DFT results

When Ta3Nb3Ge2 (R32) (+1.5% uniaxial strain along [0001]) is calculated with GGA-PBEsol, the lattice constant a is 7.188 Å, the lattice constant c is 8.985 Å, the density is 11.98 g/cm³, the mean distance to the nearest neighbour is 2.633 Å, the shortest distance from Nb to its first shell of neighbours is 2.559 Å and the longest distance from Nb to its first shell of neighbours is 3.173 Å.
When CdZnSeTe (Pmm2) (+1% biaxial strain in the (001) plane) is calculated with LDA, the longest distance from Se to its first shell of neighbours is 2.611 Å and the strain normal to the (001) plane is -1.303 %.
When InAlPSb (R3m) (at 3 GPa) is calculated with GGA-PBE, the hole mass (harmonic mean over directions) is 0.159 m_e.
When PbSiGe2 (P3m1) (+2.4% shear strain between [11-20] and [1-100]) is calculated with MACE-MPA-0 (machine-learned potential), the energy relative to the unstrained cell is 1.044 meV/atom and the shear stress is 0.517 GPa.
We ran PBEsol0 on LiNa2CuSe2 (P-6m2) (+1% biaxial strain in the (0001) plane) and found that its theoretical smallest direct gap is 2.144 eV.
When gallium orthoniobate (GaNbO4) (Cmmm) (+1% biaxial strain in the (001) plane) is calculated with HSE06@PBE, the theoretical smallest direct gap is 3.447 eV.
When TiFeTe4 (P2/m) is calculated with rVV10, the volume is 26.4 Å³/atom.
We ran GGA-PBEsol on InSc2AlN4 (P-4m2) (+0.75% biaxial strain in the (001) plane) and found that its volume is 13.5 Å³/atom.
When Pd2Ir2GeSi (P-6m2) is calculated with r²SCAN, the energy of formation is -0.15 eV/atom.
We ran PET-OMat-S (machine-learned potential) on Ta2Nb3MoC6 (P3m1) and found that its elastic constant C44 is 200.4 GPa.
When GaAlAs2 (P3m1) (+1.2% biaxial strain in the (0001) plane) is calculated with GGA-PBE (remark: doubtful), the static permittivity is 14.8.
We ran r2SCAN+rVV10 on CuSnO2 (P4mm) and found that its density of states within about 0.2 eV of the Fermi level is 0.335 states/eV per atom and its mean Fermi velocity is 4.001 10⁵ m/s.
We ran Stillinger-Weber (force field) on wurtzite zinc monosulfide (P63mc) (+2.25% uniaxial strain along [0001], other dimensions held) and found that its lowest optical phonon at the zone centre (negative if imaginary) is 87.06 cm⁻¹.
We ran GGA-PBE on SiGe (Cm) (at 0.5 GPa) and found that its volume is 21.9 Å³/atom.
When cubic sodium tetraselenoantimonate (I-43m) (-2.4% biaxial strain in the (001) plane) is calculated with PBE+D3(BJ), the volume is 24.2 Å³/atom. Measurements on unstrained Na3SbSe4 (I-43m) find a volume of 26.38 Å³/atom (diffraction).
We ran HSE06@PBE on dirhodium trioxide (Rh2O3) (R-3c) (+1.5% biaxial strain in the (10-10) plane) and found that its theoretical band gap is 1.88 eV. Experimentally, unstrained Rh2O3 (Rh2O3-I, corundum, R-3c) has an optical gap of 1.22 eV (indirect, weak transition near 830 nm, reflectance).
When elemental barium (Ba) (P63/mmc) is calculated with RPBE, the theoretical band gap is 0.00 eV. In experiments on Ba (Im-3m), the band gap is 0 eV (a metal, no gap).
When InB3N4 (Pmm2) is calculated with LDA (remark: doubtful: it includes the strain energy of another functional's geometry), the energy of formation is -0.34 eV/atom.
We ran GGA-PBEsol on hafnium zirconate (HfZrO4) (P21) and found that its mean electron mass is 1.32 m_e.
When Sc2InGaO6 (R-3) (R-3 order with 100% unlike pairs) is calculated with MACE-MPA-0 (machine-learned potential), the energy of formation is -2.73 eV/atom.
We ran r2SCAN+rVV10 on InAl2N3 (Cmc21) (+1.5% uniaxial strain along [001], other dimensions held) and found that its hole mass (harmonic mean over directions) is 0.735 m_e.
When Ti3MoAl8 (Imm2) is calculated with GGA-PBEsol, the volume is 15.4 Å³/atom.
When ScZnTl (P63/mmc) is calculated with MACE-MPA-0 (machine-learned potential) (remark: without LO-TO splitting), the top optical phonon is 205 cm-1.
When a sheet of PtSSe (+1.2% biaxial strain in its plane) is calculated with LDA (remark: doubtful), the electron affinity is 4.83 eV.